Computed values

| Compound | Symmetry | Theory | Remark | Highest optical phonon frequency at Γ [cm-1] | experiment |
|---|---|---|---|---|---|
| Mg9Se8I2 | P-4m2, tetragonal | r²SCAN+rVV10 | without LO-TO splitting | 340 | - |
| RbBr2 | I4/mmm, tetragonal | r²SCAN+rVV10 | without LO-TO splitting | 223 | - |
| LiTmO2 | Pnma, orthorhombic | r2SCAN | without LO-TO splitting | 697 | - |
| TlBiO2 | C2/c, monoclinic | r2SCAN | without LO-TO splitting | 562 | - |
| Li2TiWO6 | R3, rhombohedral | HSE06 | without LO-TO splitting | 868 | - |
| BiNbO4 | P2/c, monoclinic | PBE | without LO-TO splitting | 716 | BiNbO4 (Pnna): highest zone-centre phonon = 894 cm⁻¹ (powder, Raman scattering at room temperature) |
| Sn3SeS2 | P3, trigonal | r2SCAN | without LO-TO splitting | 284 | - |
| LiLaTe2 | P2_1/c, monoclinic | r²SCAN+rVV10 | without LO-TO splitting | 353 | - |
| Cs3LuGe3O9 | Cmcm, orthorhombic | r2SCAN | without LO-TO splitting | 901 | - |
| Li2Dy3O(BO3)3 | P1, triclinic | r2SCAN | without LO-TO splitting | 1421 | - |
| Ca2SnO4 | Pbam, orthorhombic | r2SCAN | without LO-TO splitting | 623 | - |
| Na2SrPb2Te4 | R-3m, rhombohedral | r2SCAN | without LO-TO splitting | 183 | - |
| NaZrNSe | Pmmn, orthorhombic | r²SCAN+rVV10 | without LO-TO splitting | 594 | - |
| K2TeOF4 | Cmcm, orthorhombic | r²SCAN+rVV10 | without LO-TO splitting | 862 | - |
| CaZn(SCN)4 | I-4 | r2SCAN | without LO-TO splitting | 2170 | - |
| K3ScSi2O7 | P63/mmc | r2SCAN | without LO-TO splitting | 1090 | - |